{"formula": "As3ClI2Sn6", "sg": "C2/m", "case": "under an applied pressure of 1.5 GPa", "xc": "DFT (PBE)", "calculated E_gap [eV]": 0.00}
{"formula": "GeSiO4", "sg": "C2", "case": "+2.4% uniaxial strain along [100], other dimensions held", "xc": "DFT (PBE)", "calculated direct band gap [eV]": 3.689}
{"formula": "F7FeLi2Ni", "sg": "Imma", "xc": "DFT (r2SCAN)", "net spin moment [μB per atom]": 0.27}
{"formula": "tungsten monocarbide", "sg": "P6_3mc", "xc": "DFT (r2SCAN)", "volume per atom [Å³ per atom]": 12.5, "measured": "WC (P-6m2): volume = 10.32 Å³/atom (diffraction)"}
{"formula": "cubic cesium hexaiodozirconate", "xc": "DFT (PBEsol)", "unit-cell parameter a [Å]": 11.53, "ρ_calc [g/cc]": 4.847, "mean nearest-neighbour distance [Å]": 3.119, "measured": "a = 11.613 Å (K2PtCl6 type)"}
{"formula": "AgLiS6Ta2", "sg": "Cmmm", "case": "under an applied pressure of 1.5 GPa", "xc": "rev-vdW-DF2", "calculated E_gap [eV]": 0.00}
{"formula": "AsSSe2Tl3", "sg": "Cm", "xc": "DFT-LDA", "remark": "doubtful: the gap is so narrow that the bands may be inverted", "effective mass of electrons [mₑ]": 0.32}
{"formula": "HfZr3O8", "sg": "P-4m2", "case": "-2.4% uniaxial strain along [001]", "xc": "MACE-MPA-0 (machine-learned potential)", "strain energy Es [meV per atom]": 5.994, "stress along the uniaxial loading direction (positive for tension) [GPa]": -7.134}
{"formula": "AlAs4Sc2Y", "sg": "Pmmm", "case": "under an applied pressure of 5 GPa", "xc": "DFT (r2SCAN)", "volume per atom [Å³ per atom]": 20.1}
{"formula": "NiSiTi", "sg": "P-62m", "xc": "DFT (r2SCAN)", "electronic DOS in a window of about ±0.2 eV centered on the Fermi energy [states/eV per atom]": 0.565}
{"formula": "wurtzite Si0.5Ge0.5", "case": "uniaxial strain ∥ [11-20]: +2.4%", "xc": "BLYP", "lowest ω_opt(Γ) (< 0 if imaginary) [cm^-1]": 74.59}
{"formula": "ordered Ga0.5Al1.5BAs3", "sg": "Cm", "case": "-1.5% biaxial (001) strain at constant perpendicular cell length", "xc": "rSCAN", "effective mass of electrons [mₑ]": 0.25}